Compound & Space group & Functional & Remark & Result & expt. \\
\hline
Ge (100) [Fd$\bar{3}$m] covered by LaOF (100) [P4/nmm], lattice match 4 & - & r²SCAN+rVV10 & - & ideal work of separation 0.944 J/m²; shortest nearest-neighbour distance across the interface 1.85 Å; dipole-induced potential shift at the interface -2.54 eV & - \\
Im-3m Ra(110) on Cmc21 Si2N2O(110) & - & r²SCAN+rVV10 with HSE06 band edges & this method failed a lab check: a barrier's change between two metals on one substrate & electron injection barrier 3.12 eV; hole injection barrier 3.53 eV & - \\
a-Si$_{0.7}$P$_{0.3}$O$_{1.84}$N$_{0.2}$ on top of GaN & - & dielectric-dependent PBE0 & a learned potential made the glass & calculated E$_g$ of the dielectric 8.21 eV & - \\
P42/nmc ZrO2(001) on C2221 Y3TaO7(010), fit 2 & - & r²SCAN+rVV10 & - & ideal work of separation 1.68 J/m²; shortest nearest-neighbour distance across the interface 2.12 Å; dipole-induced potential shift at the interface -0.193 eV & - \\
Zn$_3$Au on a-HfO$_2$ & - & r²SCAN with HSE06 band edges & a learned potential made the glass; doubtful & hole injection barrier 3.85 eV & - \\
Ia-3 Y2O3(110) on F-43m AlP(110) & - & r²SCAN+rVV10 & - & ideal work of separation 2.12 J/m²; shortest nearest-neighbour distance across the interface 1.78 Å; dipole-induced potential shift at the interface -2.96 eV & - \\
Bi$_4$Te$_3$ (10$\bar{1}$4) [R$\bar{3}$m] covered by Sr (0001) [P6$_3$/mmc] & - & r²SCAN+rVV10 & - & shortest nearest-neighbour distance across the interface 3.18 Å; dipole-induced potential shift at the interface -1.57 eV & - \\
stannic selenite & P2$_1$/c, No. 14 & r²SCAN+rVV10 & - & magnetization M 0.0 Bohr magnetons per atom & - \\
NiPd2 & I4/mmm & r²SCAN & - & magnetization M 0.5 Bohr magnetons per atom & - \\
Tm (0001) [P6$_3$/mmc] covered by CoAl (110) [Pm$\bar{3}$m] & - & r²SCAN+rVV10 & - & ideal work of separation 3.56 J/m²; shortest nearest-neighbour distance across the interface 2.59 Å; work function of CoAl minus that of Tm 1.58 eV & - \\
P63/mmc C(0001) on R-3m CsICl2(11-20) & - & r²SCAN+rVV10 with HSE06 band edges & this method failed a lab check: a barrier's change between two metals on one substrate & electron injection barrier 1.34 eV; hole injection barrier 1.87 eV & - \\
Ga$_2$Se$_3$ (010) [Cc]/Ho$_2$O$_3$ (110) [Ia$\bar{3}$] & - & r²SCAN+rVV10 with HSE06 band edges & 4f levels left out & valence band offset ΔE$_v$ (positive if lower in Ho$_2$O$_3$) 2.65 eV; conduction band offset ΔE$_c$ (positive if lower in Ho$_2$O$_3$) -0.828 eV & - \\
Ca (110) [Fm$\bar{3}$m] covered by Co$_2$MnAl (110) [Fm$\bar{3}$m] & - & r²SCAN+rVV10 & - & ideal work of separation 2.08 J/m²; shortest nearest-neighbour distance across the interface 2.72 Å; work function of Co$_2$MnAl minus that of Ca 2.00 eV & - \\
NbTe$_4$ (110) [P4/mcc] covered by Pt (110) [Fm$\bar{3}$m] & - & r²SCAN+rVV10 & - & ideal work of separation 1.98 J/m²; shortest nearest-neighbour distance across the interface 2.50 Å; work function of Pt minus that of NbTe$_4$ 1.51 eV & - \\
Bi$_2$O$_3$ (10$\bar{1}$) [P2$_1$/c] covered by BaTe (100) [Fm$\bar{3}$m] & - & r²SCAN+rVV10 & - & ideal work of separation 0.379 J/m²; shortest nearest-neighbour distance across the interface 2.60 Å; dipole-induced potential shift at the interface 0.390 eV & - \\
InSe (0001) [R3m] covered by PrMg$_2$ (111) [Fd$\bar{3}$m] & - & r²SCAN+rVV10 & this method failed a lab check: work of separation & ideal work of separation 1.79 J/m² & - \\
P4/mmm FePd(001) on P-4m2 InGaP2(112) [zincblende (110)] & - & r²SCAN+rVV10 & this method failed a lab check: work of separation & ideal work of separation 2.65 J/m² & - \\
I4/mmm VNi3(001) on P4mm BaTiO3(100) & - & r²SCAN+rVV10 & this method failed a lab check: work of separation & ideal work of separation 2.65 J/m² & - \\
GaZn$_2$CuS$_4$ & I$\bar{4}$2m, No. 121 & r²SCAN & - & average volume per atom 19 Å³/atom & volume 19.03 Å³/atom (299 K, diffraction) \\
Ca$_2$Si (001) [Pnma]/HfO$_2$ (110) [Pca2$_1$] & - & r²SCAN+rVV10 with HSE06 band edges & - & valence band offset ΔE$_v$ (positive if lower in HfO$_2$) 5.08 eV; conduction band offset ΔE$_c$ (positive if lower in HfO$_2$) -0.287 eV & - \\
InAs$_{1-x}$P$_x$ (x = 0.25)/In$_{0.5625}$Al$_{0.4375}$As$_{0.5}$P$_{0.5}$ heterostructure, (110) orientation, at the in-plane lattice constant of InP & - & HSE06 with spin–orbit coupling & - & conduction band offset ΔE$_c$ (positive if lower in InAs$_{0.75}$P$_{0.25}$) 0.557 eV; valence band offset ΔE$_v$ (positive if lower in In$_{0.5625}$Al$_{0.4375}$As$_{0.5}$P$_{0.5}$) 0.437 eV; calculated band gap of InAs$_{0.75}$P$_{0.25}$ 0.598 eV; calculated band gap of In$_{0.5625}$Al$_{0.4375}$As$_{0.5}$P$_{0.5}$ 1.59 eV & - \\
R-3m CsICl2(01-12) on I-42d CuInS2(101) & - & r²SCAN+rVV10 & - & ideal work of separation 0.430 J/m²; shortest nearest-neighbour distance across the interface 2.61 Å; dipole-induced potential shift at the interface -0.953 eV & - \\
SrMg$_2$N$_2$ (10$\bar{1}$1) [P$\bar{3}$m1] covered by Al (100) [Fm$\bar{3}$m] & - & r²SCAN+rVV10 & this method failed a lab check: work of separation & ideal work of separation 1.10 J/m² & - \\
Fd-3m LaRh2(100) on P-3m1 Sb2Te(0001) & - & r²SCAN+rVV10 & - & ideal work of separation 2.11 J/m²; shortest nearest-neighbour distance across the interface 2.54 Å; work function of LaRh$_2$ minus that of Sb$_2$Te -0.432 eV & - \\